Simulation summary

A neutral Cl monovacancy (V_{Cl}) (2-fold site) in a sheet of ZnLiCl3 (40-atom cell) was studied in HSE06 hybrid DFT, where its calculated widest gap near the Fermi level equals 2.338 eV, its calculated gap between filled and empty levels equals 1.730 eV, its net spin moment of the cell equals 1 μB and its largest spin moment on one atom equals 0.106 μB. Se substituting for Br in Cs2PbGeBr6 (Fm-3m) (4.17% Se) was studied in HSE06 hybrid DFT, where its calculated widest gap near the Fermi level equals 1.479 eV and its calculated gap between filled and empty levels equals 0.000 eV. When TaNO (P21/c) is measured, the band gap is 2.5 eV. Within DD-RSH-CAM, beta-TaNO (P2_1/c, no. 14) is found to have a calculated widest gap near the Fermi level of 3.471 eV and a calculated gap between filled and empty levels of 3.471 eV. Neutral Mn on the Br site (Mn_{Br}) in MnK4Br6 (R-3c, no. 167) (44-atom cell) was studied in PBE0 (remark: doubtful), where its calculated widest gap near the Fermi level equals 2.051 eV. Ga2InTeSe2 (P3m1, no. 156) was studied in r2SCAN+D3(BJ), where its calculated widest gap near the Fermi level equals 0.556 eV and its calculated gap between filled and empty levels equals 0.556 eV. Ge incorporated on the As sublattice (Ge_{As}) in Ag2Ba2AsSb (P-6m2, no. 187) (1 in 4) was studied in HSE06 hybrid DFT, where its calculated widest gap near the Fermi level equals 0.399 eV and its calculated gap between filled and empty levels equals 0.000 eV. Experimentally, Ag5SbS4 (Cmc21) has a band gap of 1.62 eV (stephanite, powder, diffuse reflectance spectroscopy). Within HSE06 hybrid DFT, stephanite (Ag5SbS4) is found to have a calculated widest gap near the Fermi level of 1.557 eV and a calculated gap between filled and empty levels of 1.557 eV. Within evGW@r2SCAN, Ag incorporated on the Cu sublattice (Ag_{Cu}) in GaInCu2S4 (I-42m, no. 121) (25% Ag) is found to have a calculated widest gap near the Fermi level of 0.909 eV and a calculated gap between filled and empty levels of 0.909 eV. Measurements on undoped TeO2 (α, P41212) find an optical gap of 3.75 eV. Within HSE06 hybrid DFT, Ni incorporated on the Te sublattice (Ni_{Te}) in tellurium dioxide (TeO2) (P2_12_12_1, no. 19) (25% Ni) is found to have a calculated widest gap near the Fermi level of 2.167 eV, a calculated gap between filled and empty levels of 2.167 eV, a net spin moment of the cell of 2 μB and a largest spin moment on one atom of 1.727 μB. Within HSE06 hybrid DFT, a neutral O monovacancy (V_{O}) in CoCNO2H5Cl2 (C2/c, no. 15) (48-atom cell) (remark: doubtful) is found to have a calculated widest gap near the Fermi level of 3.580 eV and a calculated gap between filled and empty levels of 3.580 eV. As measured, undoped SrHfO3 (cubic perovskite, Pm-3m) has a band gap of 6.1 eV. Within DFT-LDA, Ir incorporated on the Hf sublattice (Ir_{Hf}) in tetragonal strontium hafnate (1 in 8) is found to have a calculated widest gap near the Fermi level of 2.188 eV and a calculated gap between filled and empty levels of 0.000 eV. Ba incorporated on the La sublattice (Ba_{La}) in Ti2LaKO6 (Imm2, no. 44) (1 in 4) was studied in HSE06 hybrid DFT (remark: doubtful: the cells may be in different spin or electronic states, so their differences needn't come from the stated change), where its calculated widest gap near the Fermi level equals 3.251 eV. Within r2SCAN meta-GGA, Br incorporated on the Se sublattice (Br_{Se}) (site 2 of 2) in MnCa5Se6 (C2/m, no. 12) (1 in 18) (remark: doubtful: the moment doesn't fit the electron count, so bands are partly filled on this k-mesh) is found to have a calculated widest gap near the Fermi level of 2.024 eV and a calculated gap between filled and empty levels of 0.000 eV. A neutral Xe interstitial in MgIn2SnO6 (R3) (40-atom cell) was studied in GW (G0W0 from r2SCAN), where its calculated widest gap near the Fermi level equals 3.013 eV and its calculated gap between filled and empty levels equals 3.013 eV. H incorporated on the O sublattice (H_{O}) in AgNCO (P2_1/m, no. 11) (1 in 8) was studied in rVV10, where its calculated widest gap near the Fermi level equals 2.363 eV and its calculated gap between filled and empty levels equals 0.254 eV. YBaSe2F (P4/mmm, no. 123) was studied in DFT-LDA, where its calculated widest gap near the Fermi level equals 1.434 eV and its calculated gap between filled and empty levels equals 1.434 eV. Within HSE06 hybrid DFT, a neutral Se vacancy (5-fold site) in CaLa2Se4 (P2/m) (28-atom cell) (remark: doubtful: the moment doesn't fit the electron count, so bands are partly filled on this k-mesh) is found to have a calculated widest gap near the Fermi level of 0.898 eV, a calculated gap between filled and empty levels of 0.000 eV, a net spin moment of the cell of 1 μB and a largest spin moment on one atom of 0.094 μB. Neutral Ir on the Ru site (Ir_{Ru}) in IrRuTaMg (F-43m, no. 216) (32-atom cell) was studied in HSE06 hybrid DFT, where its calculated widest gap near the Fermi level equals 0.323 eV and its calculated gap between filled and empty levels equals 0.000 eV. Within r2SCAN+D3(BJ)-ATM+SOC, kesterite-type ZnCu2GeTe4 is found to have a calculated widest gap near the Fermi level of 0.298 eV and a calculated gap between filled and empty levels of 0.000 eV. W2SeTe3 (P-6m2, no. 187) was studied in HSE06 hybrid DFT, where its calculated widest gap near the Fermi level equals 0.491 eV and its calculated gap between filled and empty levels equals 0.491 eV. Au substituting for Hg (site 2 of 2) in CuHg2AlS4 (I-4) (1 in 10) was studied in HLE16, where its calculated widest gap near the Fermi level equals 1.274 eV and its calculated gap between filled and empty levels equals 0.000 eV. Within HSE06 hybrid DFT, Re incorporated on the Sr sublattice (Re_{Sr}) (6-fold site) in tristrontium silicate (Sr3SiO5) (P4/ncc, no. 130) (1 in 12) is found to have a calculated widest gap near the Fermi level of 2.616 eV, a calculated gap between filled and empty levels of 2.616 eV and a net spin moment of the cell of 5 μB. Within HSE06 hybrid DFT, neutral interstitial O (O_{i}) in Na3Ba3SbBi2 (P31m, no. 157) (27-atom cell) is found to have a calculated widest gap near the Fermi level of 1.086 eV and a calculated gap between filled and empty levels of 1.086 eV. Experiment gives undoped LaVO4 (monoclinic monazite, P21/c) a band gap of 3.5 eV (powder). Within HISS, Sc incorporated on the La sublattice (Sc_{La}) in monoclinic lanthanum vanadate (1 in 4) is found to have a calculated widest gap near the Fermi level of 5.463 eV and a calculated gap between filled and empty levels of 5.463 eV. S incorporated on the P sublattice (S_{P}) (site 4 of 4) in Al6P4AsSb (Pm, no. 6) (1 in 16) was studied in r2SCAN meta-GGA, where its calculated widest gap near the Fermi level equals 0.841 eV and its calculated gap between filled and empty levels equals 0.000 eV. Measurements on ZrSSe (P-3m1) find a band gap of 1.46 eV (single crystal, n-type, approximate). ZrSSe (P3m1, no. 156) was studied in GW (G0W0 from r2SCAN), where its calculated widest gap near the Fermi level equals 1.036 eV and its calculated gap between filled and empty levels equals 1.036 eV. ThRu4P12 (Im-3) was studied in r2SCAN meta-GGA, where its calculated widest gap near the Fermi level equals 0.216 eV and its calculated gap between filled and empty levels equals 0.216 eV. When SrSnO3 (orthorhombic, Pnma) is measured, the optical gap is 3.88 eV (powder, UV-Vis reflectance). SrSnO3 (Imma) was studied in HSE06 hybrid DFT, where its calculated widest gap near the Fermi level equals 3.472 eV and its calculated gap between filled and empty levels equals 3.472 eV. Experimentally, undoped MgSe (zincblende, F-43m) has a band gap of 4.0 eV. Si substituting for Se in rock-salt MgSe (Fm-3m) (1 in 27) was studied in DFT (PBEsol), where its calculated widest gap near the Fermi level equals 0.486 eV and its calculated gap between filled and empty levels equals 0.000 eV. When undoped SnS2 (CdI2 type, berndtite, P-3m1) is measured, the band gap is 2.2 eV. Rhenium on the tin site in SnS2 (I4_1/amd, tetragonal) (1 in 8) was studied in HSEsol, where its calculated widest gap near the Fermi level equals 1.043 eV, its calculated gap between filled and empty levels equals 1.043 eV, its net spin moment of the cell equals 3 μB and its largest spin moment on one atom equals 1.885 μB. Hg substituting for Ag in YAgS2 (P2/m) (1 in 8) was studied in r2SCAN meta-GGA, where its calculated widest gap near the Fermi level equals 0.904 eV and its calculated gap between filled and empty levels equals 0.000 eV. SrSbAsO6 (P312, no. 149) was studied in HSE06 hybrid DFT, where its calculated widest gap near the Fermi level equals 5.052 eV and its calculated gap between filled and empty levels equals 5.052 eV.